EuPb (P4/mmm): theory against experiment

### Volume
| source | value | notes |
|---|---|---|
| expt. | 31.31 Å³/atom | diffraction |
| r²SCAN+rVV10 | 30.43 Å³/atom | calculated |
| r²SCAN | 31.24 Å³/atom | calculated |
| PBE | 31.75 Å³/atom | calculated |